According to hybrid DFT (HSE06), ordered Cd$_{0.5}$Hg$_{0.5}$S [P$\bar{4}$m2, no. 115] (under 4 GPa) has a calculated bandgap energy of 1.26 eV. According to HISS, SrInF$_{5}$ [P$\bar{1}$, no. 2] has a calculated bandgap energy of 6.86 eV. At the hybrid DFT (HSE06) level, AlW$_{3}$ [P4/mmm, no. 123] shows a calculated bandgap energy of 0.00 eV. According to PBE0-1/3, NaAgCdS2 [P3m1] has a calculated bandgap energy of 2.22 eV. At the hybrid DFT (HSE06) level, ordered MgSe$_{0.75}$Te$_{0.25}$ [Cm, no. 8] shows a calculated bandgap energy of 2.92 eV. At the HSEsol level, Sn5Se3Te2 [C2/m] shows a calculated bandgap energy of 0.00 eV. At the SCAN0 level, AlNbO4 [P2/c] shows a calculated bandgap energy of 5.84 eV. According to hybrid DFT (HSE06), Rh5Ag [P4/mmm] (at 4 GPa) has a calculated bandgap energy of 0.00 eV. According to r²SCANh, MgGa2O4 [Cmcm] (on the lattice of MgAl2O4) has a calculated bandgap energy of 5.63 eV. At the hybrid DFT (HSE06) level, hydrophilite (CaCl$_{2}$) shows a calculated bandgap energy of 6.96 eV. Measurements on it find a band gap of 10.5 eV (single crystal, XPS and quantum yield). According to PBEsol+SOC, PtAlGe [F$\bar{4}$3m, no. 216] (lattice parameters set to PtAlSn values) has a calculated bandgap energy of 0.00 eV. According to r²SCAN+D4, LiLa$_{2}$CuO$_{2}$S$_{2}$ [P$\bar{4}$m2, no. 115] has a calculated bandgap energy of 2.43 eV. At the HISS level, BeZnSe$_{2}$ [R$\bar{3}$m, no. 166] (remark: doubtful) shows a calculated bandgap energy of 0.50 eV. According to AM05, InGaNBi [P3m1, no. 156] has a calculated bandgap energy of 0.00 eV. According to DD-RSH-CAM, MgCdSi$_{2}$P$_{4}$ [I$\bar{4}$, no. 82] has a calculated bandgap energy of 2.18 eV. According to r²SCAN+D3(BJ), γ-H$_{4}$NBr [P4/nmm, no. 129] (under uniaxial strain of +1.5% in the [100] direction, other dimensions fixed) has a calculated bandgap energy of 4.88 eV. According to HSE12s, Zr2Ti2AsSb [I4mm] has a calculated bandgap energy of 0.00 eV. According to HSE06+D3, InSiTe$_{3}$ [P$\bar{3}$1m, no. 162] (+2.4% biaxial strain in (0001), no Poisson relaxation) has a calculated bandgap energy of 1.04 eV. According to TASK, GaAl4N2As3 [I-4m2] (remark: doubtful: so small a gap may close between the k-points) has a calculated bandgap energy of 0.02 eV. According to DFT-LDA, KMgBi [P4/nmm, no. 129] (under 8 GPa) has a calculated bandgap energy of 1.08 eV. In experiments on KMgBi (P4/nmm) at ambient pressure, the band gap is 0.02 eV (single crystal, 5.2 K, scanning tunnelling spectroscopy). At the hybrid DFT (HSE06) level, Mg2HgZnTe2Se2 [Pmm2] shows a calculated bandgap energy of 1.78 eV. At the hybrid DFT (HSE06) level, InAlPAs [Pmm2, no. 25] (lattice parameters set to InGaPAs values) shows a calculated bandgap energy of 1.82 eV. According to HISS+SOC, CsLiAu$_{2}$F$_{8}$ [Imm2, no. 44] has a calculated bandgap energy of 5.35 eV. According to HSEsol, cubic NaRb<sub>2</sub>AsCl<sub>6</sub> [Fm-3m] has a calculated bandgap energy of 3.89 eV.